Calculated properties

Q: What does vdW-DF-cx give for triclinic SbAsP₂Se₆ (space group P1) (spin-restricted)?
A: The volume is 25 Å³ per atom.

Task: estimate the GGA-PBE result for Li2ScCu2Al (space group P3m1).
Answer: volume 16 Å³ per atom

Q: What does r2SCAN+U give for tetragonal AuMnKCl₆ (space group I4̄)?
A: The volume is 29 Å³ per atom.

Q: What does r2SCAN+rVV10 give for tetragonal Pt₂CoFe (space group P4/mmm)?
A: The volume is 13 Å³ per atom.

Q: What does HSE06+D3 give for ScOF (space group Pmmn)?
A: The volume is 11 Å³ per atom.
In the lab, ScOF (P21/c) shows a volume of 11.46 Å³/atom (diffraction).

Q: What does r2SCAN+rVV10 give for tetragonal SrCsBrCl₂ (space group P4/mbm)?
A: The volume is 37 Å³ per atom.

Task: estimate the HSE06+D3 result for C7H12N2Cl2 (space group Cmcm).
Answer: volume 11 Å³ per atom

Task: estimate the GGA-PBE result for orthorhombic GaTeI (space group Pnnm).
Answer: volume 45 Å³ per atom

Q: What does r²SCAN give for orthorhombic V₂ClF₅ (space group Imm2)?
A: The volume is 14 Å³ per atom.

Q: What does r2SCAN+rVV10 give for trigonal Bi₂B₂O₃Te₃ (space group P321)?
A: The volume is 24 Å³ per atom.

Task: estimate the r²SCAN result for LiRh(AsO4)F (space group P-1).
Answer: volume 11 Å³ per atom

Q: What does r2SCAN+U give for rhombohedral VMnLiO₅ (space group R32)?
A: The volume is 11 Å³ per atom.

Task: estimate the GGA-PBE result for CeOs3B2 (space group P6/mmm).
Answer: volume 14 Å³ per atom

Q: What does r²SCAN give for tetragonal TiSrLi₂O₄ (space group I4̄2m)?
A: The volume is 12 Å³ per atom.

Q: What does r²SCAN give for rhombohedral Nb₃N₂ (space group R3̄c)?
A: The volume is 12 Å³ per atom.

Q: What does r2SCAN+U give for monoclinic MoP₂O₇ (space group C2)?
A: The volume is 12 Å³ per atom.
As measured, MoP2O7 (Pa-3) has a volume of 12.53 Å³/atom (diffraction).